Simulation summary

compound; space group; case; experiment; method; magnetic moment per atom [μ_B/atom]
Sc2CuS3Se; P-6m2; -0.75% uniaxial strain along [11-20]; -; LDA; 0.05
NaTi6Mn2O13; #148; -; -; r2SCAN; 0.59
shandite Co3Sn2S2; -; -0.5% biaxial strain parallel to (0001); unstrained Co3Sn2S2 (shandite, R-3m): saturation moment per atom 0.1329 μB (magnetometry); PBEsol; 0.14
CsPtNiF5; Imma; -; -; PBE+U; 0.00
Rb4HgNi3F12; #166; -; -; PBE+U; 0.30
FeGa2Te4; P-42m; +1% biaxial strain in the (001) plane; -; LDA; 0.00
CoAuCuIn; #216; -2.4% biaxial strain parallel to (110); -; PBE; 0.11
TiMo3Co8; P-4m2; +2% biaxial strain in the (001) plane; -; SCAN; 1.15
Fe3Co3Si2; #160; -1% biaxial strain parallel to (0001); unstrained Fe1.5Co1.5Si (alloy, Fm-3m): saturation moment per atom 1.405 μB (1.8 K, SQUID magnetometry); LDA; 1.19
Ti2CoAl3; #25; -; -; LDA; 0.00
MoCoSi; #216; -; -; PBEsol; 0.19
Co2PtAl4; Cm; -; -; r2SCAN+rVV10; 0.25
TiVO4; #30; -; -; PBEsol; 0.17
Mn2CuAl; #47; [010]–[100] shear strain: +0.75%; -; PBEsol; 1.36
MnO; #166; -1.5% biaxial strain parallel to (0001); -; r2SCAN; 0.00
Ta3NbCo8; #160; +3% biaxial strain parallel to (0001), zero out-of-plane strain; -; PBE; 0.27